Calculated properties

Formula  Space group  Case  Functional  Remark  Highest-frequency Γ mode without LO–TO splitting [1/cm]  experiment
rhombohedral RhMo  R-3m  (0001) in-plane biaxial strain of +1%  PET-OMAD-S (machine-learned potential)  without LO-TO splitting  183  -
MgZn4O5  R3m  -  MACE-MPA-0+D3(BJ) (machine-learned potential)  without LO-TO splitting  566  -
R8 Si  R-3  -  SCC-DFTB (tight binding)  without LO-TO splitting  484  Si (Fd-3m): highest zone-centre phonon = 520 cm⁻¹ (Raman scattering)
Bi4O3S3  C2  -  PBE+D3(BJ)  without LO-TO splitting  412  -
monoclinic ordered Sn0.5Ge0.25Si0.25O2  C2  -  MACE-MPA-0 (machine-learned potential)  without LO-TO splitting  943  -
MoTe2  -  sheet, +1% biaxial strain in its plane  LDA  without LO-TO splitting  300  -
trigonal In3SbPAs  P3m1  -  PET-OMAD-S+D3(BJ) (machine-learned potential)  without LO-TO splitting  313  -
orthorhombic ordered GaAs0.75Sb0.25  Pmm2  -  PBEsol  without LO-TO splitting  261  -
rhombohedral Ga2CaAs2  R-3m  uniaxial strain ∥ [11-20]: -2%  PET-OMAD-S (machine-learned potential)  without LO-TO splitting  273  -
tetragonal ZnMg2SSe2  I-4m2  -  MACE-MPA-0 (machine-learned potential)  without LO-TO splitting  316  -
tetragonal TaBiCa2O6  I4/m  -  LDA  without LO-TO splitting  823  -
SrAl2NbO6  R32  -  MACE-MPA-0 (machine-learned potential)  without LO-TO splitting  789  -
MoS2  -  sheet, +1% uniaxial strain along a shortest lattice vector  r2SCAN  without LO-TO splitting  466  -
tetragonal GeO  P4/nmm  external pressure of 1 GPa  r2SCAN+rVV10  without LO-TO splitting  526  -
wurtzite CdO  -  -  PBE+D3(BJ)  without LO-TO splitting  431  CdO (rocksalt, Fm-3m): highest zone-centre phonon = 262 cm⁻¹ (infrared measurements)
LiPtGa2  Fm-3m  -  PBEsol  without LO-TO splitting  350  -
tetragonal Pd2BaSb2  P4/mmm  -  PBEsol  without LO-TO splitting  189  -
monoclinic Ni5Fe3Mn2  P2/m  -  MEAM (force field)  doubtful: it relaxed to a cell whose proportions differ from the given one's by over 8%; without LO-TO splitting  280  -
trigonal ZnGeN2  P3m1  -  PET-OMAD-S (machine-learned potential)  without LO-TO splitting  760  ZnGeN2 (Pna21): highest zone-centre phonon = 785.9 cm⁻¹ (single crystal, polarized micro-Raman)
orthorhombic WTiO5  Pmn21  -  PET-OMat-S (machine-learned potential)  without LO-TO splitting  942  -
WGe2SiO8  C2/m  -  SevenNet-0+D3(BJ) (machine-learned potential)  without LO-TO splitting  815  -
tetragonal FeMnCaP2  I-4m2  -  SevenNet-0 (machine-learned potential)  without LO-TO splitting  369  -
Mn2CoPd  P4/mmm  -  PET-OMat-S (machine-learned potential)  without LO-TO splitting  273  -
Ni2AgSn  Fm-3m  -  LDA  without LO-TO splitting  215  -